Simulation summary

compound, symmetry, case, theory, atomic volume [Å^3/atom], expt.
demicheleite-(Br) (BiSBr), -, -4.5% (100) biaxial strain, PBE+D3(BJ), 25.4, unstrained BiSBr (Pnma): volume 26.00 Å³/atom (diffraction)
AgInPCl, "P-6m2, no. 187", -, SevenNet-0 (machine-learned potential), 26.5, -
V₄NiAs, "P4/mcc, no. 124", -, DFT-PBE, 13.5, -
ordered Hf₀.₆Ti₀.₄N, "R-3m, no. 166", -, DFT-PBE, 10.9, -